[PBE+D3(BJ)] alpha-SnO in P4/nmm, -2.25% biaxial strain in the (001) plane, other dimensions held (remark: without LO-TO splitting): highest-frequency Γ mode without LO–TO splitting = 490 1/cm
[PET-MAD-S 1.6 (machine-learned potential)] ZrTiN2 in P-6m2, -1.5% biaxial strain in the (0001) plane (remark: without LO-TO splitting): highest-frequency Γ mode without LO–TO splitting = 693 1/cm
[DFT (LDA)] PbSe (lead selenide), two-dimensional structure (remark: without LO-TO splitting): highest-frequency Γ mode without LO–TO splitting = 174 1/cm
[DFT-PBEsol] InGa₂P₃ in I4̄m2, uniaxially strained by -1.2% along [100] (remark: without LO-TO splitting): highest-frequency Γ mode without LO–TO splitting = 360 1/cm
[PET-MAD-S 1.6 (machine-learned potential)] ZrCuSi₂ in P4/nmm, (001) in-plane biaxial strain of -2% (remark: without LO-TO splitting): highest-frequency Γ mode without LO–TO splitting = 379 1/cm
[DFT (r2SCAN)] YTlO₃ in R32 (remark: without LO-TO splitting): highest-frequency Γ mode without LO–TO splitting = 557 1/cm
[PET-MAD-S 1.6 (machine-learned potential)] anatase TiO2 in I41/amd, +1.2% uniaxial strain along [001] (remark: without LO-TO splitting): highest-frequency Γ mode without LO–TO splitting = 610 1/cm; vs experimental value: unstrained TiO2 (anatase, I41/amd): highest zone-centre phonon = 639 cm⁻¹ (powder, Raman)
[MACE-MPA-0 (machine-learned potential)] RhIrAl2 in P4/mmm (remark: without LO-TO splitting): highest-frequency Γ mode without LO–TO splitting = 387 1/cm
[PET-MAD-S 1.6 (machine-learned potential)] TaWMoP₃ in P3m1 (remark: without LO-TO splitting): highest-frequency Γ mode without LO–TO splitting = 422 1/cm
[DFT-PBE] GaBAs₂ in R3m (remark: without LO-TO splitting): highest-frequency Γ mode without LO–TO splitting = 626 1/cm
[DFT-PBE] NbMo in Imma (remark: without LO-TO splitting): highest-frequency Γ mode without LO–TO splitting = 246 1/cm
[DFT-PBEsol] CaCd₂P₂ in P3̄m1, uniaxially strained by +0.8% along [112̄0] (remark: without LO-TO splitting): highest-frequency Γ mode without LO–TO splitting = 254 1/cm